DFT results

Calculations on Y$_{3}$BiO$_{4}$Se$_{2}$ (Amm2, No. 38) with LDA yield a hole effective mass m$_{h}$* harmonically averaged over directions of 0.553 mₑ. Calculations on hexagonal-diamond germanium (P6$_{3}$/mmc, No. 194) (+0.8% [11-20] uniaxial strain) with r²SCAN yield a ΔE vs. the undeformed cell of 0.612 meV atom⁻¹ and a uniaxial stress σ (positive in tension) of 1.062 GPa. With PET-OMat-S (machine-learned potential), we obtain for PtNi5Al2 (R-3m) a lowest optical phonon frequency at Γ (imaginary shown as negative) of 77.98 cm^-1. Calculations on a two-dimensional (2D) nanosheet of HfSnTe₄ with revPBE (remark: doubtful) yield a DOS within ~0.2 eV of E$_{F}$ of 0.277 states/eV per atom. Experiment gives CrVO4 (Cmcm) a band gap of 2.62 eV (orthorhombic CrVO4-type (phase III), powder, 300 K, optical absorption). With HSEsol, we obtain for chromium vanadate-III a calculated E$_{gap}$ of 3.0 eV. With r²SCAN, we obtain for TaNb$_{2}$N$_{3}$ (Cm, No. 8) a heat of formation of -1.4 eV/atom. With rSCAN, we obtain for Na2TaNbO6 (Fm-3m) (at 12 GPa) an average volume per atom of 12 Å³/atom. Calculations on Ga$_{4}$TeSe$_{2}$S (P3m1, No. 156) with RPBE+D3 yield a calculated direct gap E$_{g}$,dir of 0.681 eV. In experiments on CsCl (Pm-3m), the shear modulus is 10.1 GPa, the Young's modulus is 25.17 GPa (CsCl structure, polycrystal, 298 K, Voigt-Reuss-Hill average of single-crystal constants, from single-crystal elastic constants), the C11 is 36.4 GPa (cesium chloride), the C12 is 8.93 GPa (CsCl type, single crystal, 286 K, adiabatic), the C44 is 8 GPa (CsCl type, 298 K) and the Poisson's ratio is 0.27. With SevenNet-0 (machine-learned potential), we obtain for alpha-cesium chloride a G$_{H}$ of 5.69 GPa, a VRH Young's modulus of 14.96 GPa, a c$_{11}$ of 27.87 GPa, a c$_{12}$ of 6.28 GPa, a c$_{44}$ of 3.59 GPa and a Poisson's ratio (Voigt–Reuss–Hill average) of 0.315. Calculations on Ta$_{2}$WGe$_{6}$ (C222, No. 21) (-1.5% [100] uniaxial strain) with MACE-MPA-0 (machine-learned potential) yield an average volume per atom of 16 Å³/atom. With PBEsol, we obtain for CdHg$_{4}$SeTe$_{4}$ (R-3m, No. 166) a heat of formation of -0.1 eV/atom. With r²SCAN, we obtain for an isolated sheet of SnBiSbSe$_{4}$ (remark: doubtful) an ionisation energy of 5.7 eV. Calculations on Mn$_{2}$PtPd (Pmmm, No. 47) with r²SCAN yield a heat of formation of -0.6 eV/atom. With PBE, we obtain for Sn$_{2}$GeSi$_{3}$N$_{8}$ (Pm, No. 6) (-1.2% [001] uniaxial strain) a lattice parameter along the a axis of 8.126 Å, a b-axis length of 3.118 Å, a lattice constant c of 8.077 Å, a calculated density of 4.663 g cm⁻³, a mean NN distance of 1.803 Å and a shortest center-to-vertex distance in the Sn coordination polyhedron of 2.000 Å. With GFN1-xTB (tight binding), we obtain for NbW₂ReS₈ (Pmm2) (under biaxial strain of -2.4% in the (010) plane) (remark: doubtful: it relaxed to a cell whose proportions differ from the given one's by over 8%) a DOS within ~0.4 eV of E$_{F}$ of 0.462 states/eV per atom, a ΔE vs. the undeformed cell of 10.69 meV atom⁻¹ and a mean in-plane stress (negative in compression) of -4.394 GPa. In the lab, As2Se3 (phase not stated) shows an optical gap of 1.78 eV (single crystal, 298 K, photon energy where absorption coefficient is 100 cm-1). Calculations on As2Se3 (C2/m) with r²SCAN+D4 yield a calculated E$_{gap}$ of 0.8 eV. Calculations on LiSc (P4/nmm, No. 129) (17% unlike-species pairs, P4/nmm ordering) with LDA (remark: doubtful: it includes the strain energy of another functional's geometry) yield a heat of formation of 0.1 eV/atom. With PBEsol, we obtain for LiVBr$_{4}$ (I4$_{1}$md, No. 109) an average volume per atom of 24 Å³/atom. Calculations on Ge4SSeTe2 (Pm) (+1.12% shear strain between [100] and [010]) with rev-vdW-DF2 yield an average electron effective mass of 0.33 mₑ. In the lab, Si (Fd-3m) shows a volume of 20.02 Å³/atom (298 K, diffraction). With r²SCAN, we obtain for open-framework silicon (Si24) an average volume per atom of 22 Å³/atom. Calculations on W2Mo3 (C2/m) (-1% uniaxial strain along [001]) with r²SCAN yield a first-shell Mo bond distance (max.) of 2.744 Å and an average strain perpendicular to the loading direction of 0.315 %. With PBE, we obtain for BiAlO$_{3}$ (I4/mcm, No. 140) (using the YAlO$_{3}$ cell parameters) a calculated E$_{gap}$ of 1.7 eV. Calculations on Hf$_{5}$C$_{2}$N$_{3}$ (R-3m, No. 166) with optB88-vdW yield a DOS within ~0.2 eV of E$_{F}$ of 0.227 states/eV per atom. With SevenNet-0 (machine-learned potential), we obtain for Rb2Co3S4 (Fmmm) a lowest optical phonon frequency at Γ (imaginary shown as negative) of -57.34 cm^-1. Experiment gives Si3N4 (P63/m) a highest zone-centre phonon of 1045 cm⁻¹ (beta, ceramic, 300 K, micro-Raman). Calculations on beta-silicon nitride with r²SCAN (remark: without LO-TO splitting) yield an ω$_{max}$(Γ) of 1069 cm^-1. Calculations on Li$_{2}$AgP (P6$_{3}$/mmc, No. 194) (external pressure of 1.5 GPa) with PBE yield a DOS within ~0.2 eV of E$_{F}$ of 0.072 states/eV per atom. In the lab, KAlSiO4 (P31c) shows a = 5.153, c = 8.752 Å (P31c kalsilite, single crystal, 100 K, single-crystal XRD). In the lab, KAlSiO4 (kalsilite, hexagonal, P63) shows a density of 2.61 g/cm³ (specific gravity of mineral). Calculations on KAlSiO4 (P31c) with r²SCAN yield a lattice parameter along the a axis of 5.151 Å, a lattice constant c of 8.775 Å, a calculated density of 2.605 g cm⁻³ and a mean NN distance of 1.826 Å. With PBEsol, we obtain for an isolated sheet of HfSeTe (remark: doubtful) a work function φ of 4.8 eV. With LDA, we obtain for boron nitride (P6$_{3}$/mmc, No. 194) (remark: doubtful) a hole effective mass m$_{h}$* harmonically averaged over directions of 0.901 mₑ. Calculations on Mg$_{4}$HfSnSi$_{2}$N$_{8}$ (P1, No. 1) (using the Mg$_{4}$SnGeSi$_{2}$N$_{8}$ cell parameters) with PBEsol yield an average electron effective mass of 0.35 mₑ. Calculations on Ru$_{3}$Cu (Pmm2, No. 25) with PBEsol yield a S-wave velocity of the polycrystalline material of 3.190 km/s and a Debye temperature (elastic) of 452.8 K. With MACE-MPA-0 (machine-learned potential), we obtain for NdFeAuSi$_{3}$ (P-6m2, No. 187) a lowest optical phonon frequency at Γ (imaginary shown as negative) of -66.74 cm^-1.